{"formula": "TaRu2Sb", "sg": "P4/mmm", "xc": "PET-MAD-S 1.6 (machine-learned potential)", "Hill-averaged shear modulus G_H [GPa]": 57.10, "VRH Young's modulus [GPa]": 156.8, "elastic stiffness c11 [GPa]": 263.4, "elastic stiffness c12 [GPa]": 187.1, "elastic stiffness c13 [GPa]": 145.5, "elastic stiffness c33 [GPa]": 371.6}
{"formula": "indium monophosphide (InP)", "sg": "P4₂/mnm", "xc": "DFT (r2SCAN)", "crystal density [g/cm^3]": 4.459, "average nearest-neighbor distance ⟨d_NN⟩ [Å]": 2.537, "unit-cell parameter a [Å]": 7.201, "c [Å]": 4.188, "shortest In–X distance (X any atom) [Å]": 2.537, "expt.": "InP (cubic, F-43m): density 4.79 g/cm³"}
{"formula": "CaAg₂", "sg": "Imma", "case": "+1.5% biaxial strain in the (010) plane", "xc": "DFT (r2SCAN)", "atomic volume [Å^3/atom]": 23.4, "expt.": "unstrained CaAg2 (Imma): volume 23.05 Å³/atom (diffraction)"}
{"formula": "Ni3AgAu2In6", "sg": "R-3", "xc": "DFT (r2SCAN)", "ΔE_f [eV atom⁻¹]": -0.16}
{"formula": "VMnGa", "sg": "I4mm", "case": "-0.75% uniaxial strain along [001]", "xc": "DFT-PBEsol", "atomic volume [Å^3/atom]": 12.3}
{"formula": "D022 VNi₃", "xc": "hybrid DFT (HSE06)", "remark": "without LO-TO splitting", "ω_max(Γ) [cm-1]": 286}
{"formula": "ZrRh₂Ga", "sg": "I4/mmm", "xc": "hybrid DFT (HSE06)", "lowest zone-center optical phonon frequency (negative if imaginary) [cm-1]": 144.5}
{"formula": "Cd₅S₃SeTe", "sg": "Imm2", "xc": "DFT (r2SCAN)", "remark": "without LO-TO splitting", "ω_max(Γ) [cm-1]": 272}
{"formula": "LaInS₂", "sg": "P6₃/mmc", "xc": "MACE-MPA-0 (machine-learned potential)", "elastic stiffness c44 [GPa]": 11.76, "ν (Hill average)": 0.266, "v_L (polycrystal) [km s⁻¹]": 3.373, "polycrystalline transverse sound velocity [km s⁻¹]": 1.904, "θ_D from the mean sound velocity [K]": 203.5}
{"formula": "VNi₂Si₂", "sg": "I4/mmm", "xc": "WC", "DOS near E_F (about ±0.2 eV) [states/eV per atom]": 0.600, "spin polarization around the Fermi energy [%]": -9.65, "maximum spin magnetic moment on a single atom [μB]": 0.693}
{"formula": "Na₂Ga₂OSe₃", "sg": "C2", "xc": "hybrid DFT (HSE06)", "ΔE_f [eV atom⁻¹]": -1.19}
{"formula": "Hg₂SbI₂", "sg": "P-1", "xc": "HSE06+D3(BJ)", "lowest zone-center optical phonon frequency (negative if imaginary) [cm-1]": 24.60}
{"formula": "Cu₂ZnGeSe₂Te₂", "sg": "Fmm2", "xc": "DFT-PBEsol", "lowest zone-center optical phonon frequency (negative if imaginary) [cm-1]": 52.70, "lattice thermal conductivity at 300 K, averaged over x, y and z [W/(m K)]": 6.770, "orientation-averaged phonon thermal conductivity at 300 K for isotopically pure material [W/(m K)]": 6.892}
{"formula": "MnSnN₂", "sg": "I-42d", "xc": "PET-OMat-S (machine-learned potential)", "remark": "not the ground state", "elastic stiffness c44 [GPa]": 67.48, "ν (Hill average)": 0.343, "v_L (polycrystal) [km s⁻¹]": 5.637, "polycrystalline transverse sound velocity [km s⁻¹]": 2.755, "θ_D from the mean sound velocity [K]": 377.6}
{"formula": "CdGa₄Bi₄Se", "sg": "R3m", "xc": "MACE-MPA-0 (machine-learned potential)", "compression modulus [GPa]": 42}
{"formula": "ZrTiNi₂Ge₄", "sg": "P4mm", "xc": "DFT (r2SCAN)", "atomic volume [Å^3/atom]": 15.3}